When MgHgSn2P4 in I-4, no. 82 is calculated with MS-PBEl, the electron effective mass m* is 0.08 m_e.

When pyrite-type MgSe2 is calculated with HSE03, the calculated band gap is 2.46 eV.

We ran MGGAC on Ag2MnF6 in C2/m, no. 12 and found that its largest atomic spin magnetic moment is 2.893 Bohr magnetons.

When Ti3Ga in I4/mmm, no. 139 is calculated with RPA@PBEsol (remark: doubtful: it includes the strain energy of another functional's geometry), the formation energy per atom is -0.32 eV/atom.

When CaY2ZrO6 in R3, no. 146 (strained +4.5% in shear between [0001] and [11-20]) is calculated with r²SCAN, the calculated band gap is 5.14 eV.

We ran HSE06 on FeCo2Al3 in I4/mmm, no. 139 and found that its elastic stiffness coefficient c33 is 392.0 GPa, its elastic stiffness coefficient c44 is 159.1 GPa, its isotropic Poisson ratio (VRH) is 0.199, its polycrystalline longitudinal sound velocity is 8.031 km/s, its polycrystalline transverse sound velocity is 4.921 km/s and its Θ_D (elastic) is 723.7 K.

We ran PBEsol on GeNiSi in Pnma, no. 62 (using the GeRuSi cell parameters) and found that its N(E) within ~0.4 eV of E_F is 0.423 states/eV per atom.

When AgPt7 in R-3m, no. 166 is calculated with r²SCAN, the cell volume per atom is 15.5 A^3/atom.

We ran LDA on K2NiH4 in I4/mmm, no. 139 and found that its formation energy per atom is -0.28 eV/atom.

We ran HSE06 on Sn4Si9C in Cm, no. 8 (uniaxial [001] strain of -0.8%) and found that its cell volume per atom is 21.5 A^3/atom.

We ran HISS on NbCo2 in P63/mmc, no. 194 (uniaxial [0001] strain of -0.5%) and found that its N(E) within ~0.4 eV of E_F is 0.374 states/eV per atom, its spin polarization near the Fermi level is 10.82 % and its largest atomic spin magnetic moment is 2.102 Bohr magnetons.

When PdAg6 in R-3m, no. 166 is calculated with PBEsol+DMFT, the long-time d-shell moment in the paramagnet (maximum over sites) is 0.012 Bohr magnetons, the maximum equal-time d-shell moment is 0.544 Bohr magnetons and the QP mass enhancement is 1.004.

We ran r2SCAN+D3(BJ) on Nb2WMoSe8 in Pmm2, no. 25 (uniaxial [100] strain of +1.5%) and found that its lattice parameter a is 3.430 Å, its b-axis length is 12.89 Å, its unit-cell parameter c is 5.826 Å, its mass per unit volume is 7.074 g/cm^3, its avg. NN distance r_NN is 2.558 Å and its minimum distance from Nb to its nearest neighbors is 2.576 Å.

We ran r²SCAN on Mn4CoIr7 in C2, no. 5 (remark: not the ground state) and found that its N(E) within ~0.4 eV of E_F is 0.970 states/eV per atom, its spin polarization near the Fermi level is -3.21 % and its largest atomic spin magnetic moment is 3.123 Bohr magnetons.

We ran PBEsol on La3In4Ge2 in C2/m and found that its bulk elastic modulus is 59 GPa.

We ran HSE06+D3(BJ) on 1T-vanadium(IV) sulfide in P-3m1, no. 164 (at a pressure of 4.5 GPa) and found that its N(E) within ~0.2 eV of E_F is 0.474 states/eV per atom and its average Fermi velocity is 5.808 10⁵ m/s.

When Sr2CaPBi in P4/mmm, no. 123 is calculated with PET-OMAD-S (machine-learned potential), the Hill shear modulus is 23.91 GPa, the E_VRH is 58.49 GPa, the elastic stiffness coefficient c11 is 89.57 GPa, the elastic stiffness coefficient c12 is 5.03 GPa, the elastic stiffness coefficient c13 is 9.21 GPa and the elastic stiffness coefficient c33 is 90.64 GPa.

We ran r²SCAN on Sr6CSCl6 in P4/mmm, no. 123 and found that its cell volume per atom is 29.3 A^3/atom.

When YO2 in P42/mnm, no. 136 is calculated with BLYP, the cell volume per atom is 16.5 A^3/atom. Experiment gives YO2 (P21/c) a volume of 17.16 Å³/atom (diffraction).

When AlW3 in Immm, no. 71 is calculated with RPA@r2SCAN, the formation energy per atom is 0.06 eV/atom.

When ScPd2Ga7 in I4/mmm is calculated with SevenNet-0 (machine-learned potential), the elastic stiffness coefficient c44 is 16.33 GPa, the isotropic Poisson ratio (VRH) is 0.413, the polycrystalline longitudinal sound velocity is 3.837 km/s, the polycrystalline transverse sound velocity is 1.476 km/s and the Θ_D (elastic) is 191.0 K.

When TiNb4 in I4/m, no. 87 (at a pressure of 6 GPa) is calculated with r²SCAN, the N(E) within ~0.2 eV of E_F is 1.444 states/eV per atom.

We ran PBEsol+DMFT on ordered VS0.5Se1.5 in Pmn21, no. 31 and found that its long-time d-shell moment in the paramagnet (maximum over sites) is 0.672 Bohr magnetons, its maximum equal-time d-shell moment is 1.921 Bohr magnetons and its QP mass enhancement is 1.629.

When Cd2HgZn2Te5 in R3m, no. 160 (R3m ordered phase, 30% dissimilar pairs) is calculated with PET-OMat-S (machine-learned potential), the elastic stiffness coefficient c44 is 13.90 GPa, the highest zone-center phonon frequency of the computed cell is 175.1 cm⁻¹, the E_rel (reference: R3m ordering, 20% unlike pairs) is -0.496 meV atom⁻¹, the isotropic Poisson ratio (VRH) is 0.315, the polycrystalline longitudinal sound velocity is 3.118 km/s and the polycrystalline transverse sound velocity is 1.621 km/s.